| formula | symmetry | system | functional | remark | result | expt. |
|---|---|---|---|---|---|---|
| Li₃Na₂F₅ | I4/mmm | (001) biaxial strain, ε∥ = +3%, ε⊥ = 0 | DFT-PBE | - | strain energy per atom 6.924 meV per atom; average in-plane normal stress (+ tensile, − compressive) 3.030 GPa | - |
| VTaN₂ | P6̄m2 | -1.2% equibiaxial strain in (101̄0) | DFT-PBEsol | doubtful | electronic density of states near the Fermi level (within about 0.2 eV) 0.100 states/eV per atom | - |
| AlGa₂Sb₃ | I4̄m2 | - | DFT-PBE | - | elastic tensor component C33 73.60 GPa; elastic tensor component C44 36.17 GPa; Hill-averaged Poisson ratio 0.240; HV (empirical estimate) 4.386 GPa; vL (polycrystal) 4.168 km s⁻¹; aggregate shear-wave velocity VS 2.438 km s⁻¹ | - |
| Mg₂PCl | P4̄m2 | - | DFT-PBE | - | volume 28.2 Å3/atom | - |
| Ti3PtSi4 | Pm | +1.5% uniaxial strain along [010] | PET-OMat-S (machine-learned potential) | - | volume 15.0 Å3/atom | - |
| Pt₂BC₂ | I4/mmm | - | SevenNet-l3i5 (machine-learned potential) | - | formation enthalpy 0.95 eV/atom | - |
| Fe₄KCsAs₄ | Cmmm | - | MACE-MPA-0 (machine-learned potential) | - | formation enthalpy -0.27 eV/atom | - |
| Al₃Ni | R3̄m | -0.75% equibiaxial strain in (0001) | DFT (LDA) | - | electronic density of states near the Fermi level (within about 0.2 eV) 0.294 states/eV per atom; average vF 7.265 10⁵ m/s; strain energy per atom 0.777 meV per atom; average in-plane normal stress (+ tensile, − compressive) -1.371 GPa | - |
| Ga₃InB₂N₆ | P3m1 | - | DFT-PBE | - | computed band gap 1.00 eV | - |
| cubic antiperovskite Ca₃GeO | Pm3̄m | - | DFT-r2SCAN | - | formation enthalpy -1.75 eV/atom | - |
| Ag₃Pd | I4/mmm | - | DFT-PBE | - | lattice parameter a 4.121 Å; cell parameter along the c axis 8.057 Å; D_calc 10.44 g/cm³; average nearest-neighbor distance 2.881 Å; smallest first-neighbour distance of silver 2.881 Å; largest Ag–ligand distance in the first coordination shell 2.914 Å | - |
| Co₃Hf₃Ge₂Si | P6̄ | - | DFT (LDA) | doubtful: it includes the strain energy of another functional's geometry | formation enthalpy -0.78 eV/atom | - |
| SnAlTe₂ | P4/mmm | - | PET-OMat-S (machine-learned potential) | - | volume 29.4 Å3/atom | - |
| Ge4SSe3 | Pm | -1.6% biaxial strain in the (001) plane | rev-vdW-DF2 | - | computed band gap 0.46 eV | GeS0.25Se0.75 (alloy, Pnma): band gap 1.27 eV (nanostructure, diffuse reflectance) |
| Ge₃Si₇ | Cm | uniaxial [100] strain of +1.2% | DFT-PBE | - | lattice parameter a 20.65 Å; b 3.928 Å; cell parameter along the c axis 5.535 Å; D_calc 3.188 g/cm³; average nearest-neighbor distance 2.395 Å; smallest first-neighbour distance of silicon 2.376 Å | - |
| MgPt₆Li | P4/mmm | - | DFT-PBE | - | electronic density of states near the Fermi level (within about 0.2 eV) 0.710 states/eV per atom | - |
| delta′-Ti2N | I41/amd | at 5 GPa | DFT-PBEsol | - | computed band gap 0.00 eV | - |
| Tb2PrNi3 | Pnma | - | DFT-PBE | - | volume 20.8 Å3/atom | - |
| ZrSi2O6 | C222 | +4.5% biaxial strain in the (010) plane, other dimensions held | DFT-PBE | - | strain energy per atom 48.42 meV per atom; average in-plane normal stress (+ tensile, − compressive) 9.385 GPa | - |
| Ga₂BAs₃ | P3m1 | +2.4% equibiaxial strain in (101̄0) | DFT-PBE | - | cell parameter along the c axis 9.793 Å; D_calc 4.873 g/cm³; average nearest-neighbor distance 2.301 Å; smallest first-neighbour distance of arsenic 2.108 Å; largest As–ligand distance in the first coordination shell 2.544 Å; strain perpendicular to the (101̄0) plane -1.360 % | - |
| SiC | Amm2 | (001) biaxial strain, ε∥ = +3%, ε⊥ = 0 | HSE06@PBE | - | computed minimum direct band gap 1.142 eV | unstrained SiC (cubic, F-43m): smallest direct gap 6.0 eV (300 K) |
| BiInSr | P6₃/mmc | - | PBE+D3(BJ) | - | electronic density of states near the Fermi level (within about 0.2 eV) 0.488 states/eV per atom | - |
| LaCsNF | R3m | uniaxial [112̄0] strain of +3% | CHGNet 0.3.0 (machine-learned potential) | - | strain energy per atom 3.276 meV per atom; tension-positive uniaxial stress 1.339 GPa | - |
| Mg2Cd3STe4 | Cm | - | PET-MAD-S 1.6 (machine-learned potential) | - | minimum optical phonon frequency ω_min at the Γ point (imaginary modes negative) 32.32 cm-1 | - |
| Al₂CoRh | C2/m | - | PW91 | not the ground state | magnetic moment per atom 0.25 μ_B/atom | - |
| Al₃P₂As | P3m1 | - | WC | - | me* 0.32 m₀ | - |
| In4GaAlSb6 | Cm | - | DFT-PBEsol | - | smallest first-neighbour distance of aluminum 2.676 Å; largest Al–ligand distance in the first coordination shell 2.717 Å | - |
| MgZnSSe | P3m1 | - | PET-MAD-S 1.6 (machine-learned potential) | - | formation enthalpy -1.27 eV/atom | - |
| Ir₂CuMnLaAs₁₂ | P1̄ | - | SevenNet-0 (machine-learned potential) | - | bulk modulus K 109 GPa | - |
| Pb₄Sr₃Ba | Cm | - | DFT (LDA) | - | electronic density of states near the Fermi level (within about 0.2 eV) 0.458 states/eV per atom | - |
| Pd₂GeSi | Pmn2₁ | (001) biaxial strain, ε∥ = +1.5%, ε⊥ = 0 | DFT-r2SCAN | - | average nearest-neighbor distance 2.487 Å; smallest first-neighbour distance of germanium 2.530 Å; largest Ge–ligand distance in the first coordination shell 2.931 Å | - |
| TaKO₃ | R3̄ | - | SevenNet-l3i5 (machine-learned potential) | - | volume 15.7 Å3/atom | TaKO3 (Pm-3m): volume 12.69 Å³/atom (298 K, diffraction) |